Simulation summary

| formula | space group | case | observed | method | remark | result |
|---|---|---|---|---|---|---|
| SO2 | Aea2 | +1% uniaxial strain along [010] | unstrained SO2 (Aea2): volume = 18.45 Å³/atom (143 K, diffraction) | r²SCAN+D3(BJ) | - | volume 16.9 Å³/atom |
| Ti5Cu6Al | Immm | - | - | HSE12 | - | N(E) within ~0.4 eV of EF 0.387 states/eV per atom; spin polarization P close to the Fermi level -11.36 %; highest spin magnetic moment among all atomic sites 1.160 μ_B |
| B4 Ca2 Ga1 O14 Sc3 | R3 | - | - | SevenNet-0 (machine-learned potential) | - | lowest ω_opt(Γ) (< 0 if imaginary) 27.42 cm-1 |
| Ga4 S1 Se3 | P63mc | uniaxial ε_[1-100] = +2.4%, ε⊥ = 0 | - | rev-vdW-DF2 | - | electron effective mass 0.11 m₀ |
| O2 Zr1 | - | two-dimensional structure | - | DFT-PBEsol | - | calculated smallest direct gap 4.774 eV |
| Al1 As3 Ga4 P2 | Imm2 | (010) biaxial strain, ε = +1.2% | - | PET-MAD-S 1.6 (machine-learned potential) | - | E(ε) − E(0) 2.966 meV per atom; average in-plane normal stress (+ tensile, − compressive) 1.784 GPa |
| Ge6 Nb1 Ni6 | P6/mmm | - | - | DFT (r2SCAN) | - | C33 395.8 GPa; C44 78.81 GPa; VRH Poisson's ratio 0.296; longitudinal sound velocity vl (polycrystalline) 5.750 km/s; vt (polycrystal) 3.094 km/s; ΘD (elastic) 437.8 K |
| Bi1 Cu1 Sn1 | R-3m | under an applied pressure of 1.5 GPa | - | hybrid DFT (HSE06) | doubtful | N(E) within ~0.2 eV of EF 0.307 states/eV per atom |
| TiVFeCo | F-43m | +1.6% biaxial strain in the (001) plane, other dimensions held | - | DFT (r2SCAN) | doubtful | net spin moment 0.42 Bohr magnetons per atom |
| W2MoCo3 | Pmm2 | at 6 GPa | - | DFT (r2SCAN) | - | lattice parameter a 2.655 Å; lattice constant b 3.512 Å; unit cell dimension c 8.181 Å; mass per unit volume 13.94 g/cm³; average nearest-neighbor distance ⟨dNN⟩ 2.527 Å; minimum distance from Mo to its nearest neighbors 2.582 Å |
| CHI3 | P63 | under an applied pressure of 8 GPa | - | DFT (LDA) | - | electron effective mass 0.43 m₀ |
| Al1 Cl4 Hg2 In1 | Cm | - | - | DFT (LDA) | - | electron effective mass 0.60 m₀ |